Calculated properties

zinc-blende CuBr by BLYP -> volume 26 Å³ per atom [experimental value: volume = 23.09 Å³/atom (diffraction)]
TiO2 (anatase), at 8 GPa by PBE -> volume 11 Å³ per atom [experimental value: TiO2 (I41/amd) at ambient pressure: volume = 11.37 Å³/atom (298 K, diffraction)]
PtFe (Pm-3m) by MACE-MPA-0 (machine-learned potential) (remark: not the ground state) -> volume 14 Å³ per atom [experimental value: PtFe (P4/mmm): volume = 13.80 Å³/atom (diffraction)]
tetragonal Hg2STe (#115) by r2SCAN -> volume 31 Å³ per atom
tetragonal TiMoN (#119), +1.6% biaxial strain in the (001) plane by r2SCAN -> volume 12 Å³ per atom
tetragonal Pb5STe4 (#139), at 1.5 GPa by PET-MAD-S 1.6 (machine-learned potential) -> volume 32 Å³ per atom
cubic Ba2ZrTiO6 (#225) by LDA -> volume 13 Å³ per atom
orthorhombic HgGa2S4 (#40) by SevenNet-l3i5 (machine-learned potential) -> volume 24 Å³ per atom [experimental value: HgGa2S4 (I-4): volume = 22.21 Å³/atom (diffraction)]
rhombohedral ZrVN2 (#166) by PET-OMat-S (machine-learned potential) -> volume 11 Å³ per atom
tetragonal GaAl2F9 (#123) by SevenNet-l3i5 (machine-learned potential) -> volume 13 Å³ per atom
BaSrHf2O6 (Fm-3m) by r2SCAN -> volume 14 Å³ per atom
full-Heusler VFe2Al by PBEsol -> volume 11 Å³ per atom
CuBiSCl2 (Cmcm), -3% uniaxial strain along [010] by PBE -> volume 22 Å³ per atom [experimental value: unstrained CuBiSCl2 (Cmcm): volume = 21.81 Å³/atom (diffraction)]
PtAgCuCo (Pmmm) by PET-OMat-S (machine-learned potential) -> volume 14 Å³ per atom
orthorhombic HfF2I2 (#65), at 1.5 GPa by PET-OMAD-S+D3(BJ) (machine-learned potential) -> volume 28 Å³ per atom
rhombohedral Ge2InSbTe5 (#160) by rev-vdW-DF2 -> volume 30 Å³ per atom